DFT results

| Crystal | Symmetry | System | lab value | Theory | Remark | Ionization energy [eV] |
|---|---|---|---|---|---|---|
| CsCl | - | (001) film, thickness t ≈ 11 Å | - | HSE06 | - | 6.67 |
| monoclinic Mo2SeS3 | No. 8 | sheet, layer number N = 1 | - | LDA | - | 5.83 |
| trigonal Mg2PCl | No. 156 | (11-20) facet, 9.9 Å thick layer | - | HSE06@PBE | - | 5.54 |
| cubic SnOS | No. 198 | (001) facet, 11.5 Å thick layer | - | LDA | - | 6.44 |
| tetragonal Li2TiF6 | No. 136 | (001) facet, 18.1 Å thick layer | - | GGA-PBE | - | 8.38 |
| rhombohedral InAlNSb | No. 160 | (11-20) facet, 7.9 Å thick layer | - | GGA-PBE | - | 4.55 |
| Na2Li2TeSe | R3m | (11-20) surface, 4.7 Å film | - | GGA-PBEsol | - | 4.40 |
| matlockite PbFCl | P4/nmm | (100) surface, 10.0 Å film | - | GGA-PBEsol | - | 6.23 |
| In2SeS | Pmn21 | (100) surface, 4.1 Å film | - | HSE06@PBE | - | 6.09 |
| tetragonal KAuCl4 | No. 140 | (100) facet, 7.1 Å thick layer | - | LDA | - | 7.11 |
| monoclinic Ga2O3 | - | (100) facet, 6.0 Å thick layer | - | GGA-PBE | - | 7.17 |
| orthorhombic HgSO4 | No. 31 | (100) facet, 16.4 Å thick layer | - | GGA-PBE | - | 7.56 |
| MgZn4S5 | - | (11-20) film, approximately 8 Å thick, indexed in the unit cell of the ordered structure | - | HSE06@PBE | - | 7.00 |
| ZnTe | F-43m | (110) surface, 15.0 Å film | ionisation energy = 5.76 eV ((110) face) | GGA-PBEsol | - | 5.13 |
| skippenite (Bi2Se2Te) | R-3m | sheet, 2 layers | - | HSE06@PBE | - | 5.74 |
| WSSe | - | sheet | - | GGA-PBE | doubtful | 5.81 |
| zincblende SiGe | - | (110) facet, hydrogen-terminated film, 5.9 Å thick | - | r²SCAN | - | 4.87 |
| W2SSe3 | P2/m | sheet, 2 layers | - | rev-vdW-DF2 | - | 5.39 |
| rhombohedral Pt3SeS5 | No. 146 | sheet, 2-layer slab | - | PBE+D3(BJ) | doubtful | 5.60 |
| orthorhombic GeSiO4 | No. 65 | (010) facet, 6.1 Å thick layer | - | GGA-PBE | - | 8.09 |
| rhombohedral MgZnSSe | No. 160 | (11-20) facet, 8.1 Å thick layer | - | HSE06@PBE | - | 6.77 |
| ferroelectric LiTaO3 | No. 161 | (11-20) facet, 5.1 Å thick layer | - | RPBE | - | 6.14 |
| wurtzite AlSb | P63mc | (11-20) surface, 8.8 Å film | AlSb (F-43m): ionisation energy = 5.2 eV | PBE+D3(BJ) | - | 5.03 |
| rhombohedral SiSn | No. 166 | (11-20) facet, hydrogen-terminated film, 4.2 Å thick | - | PW91 | - | 5.01 |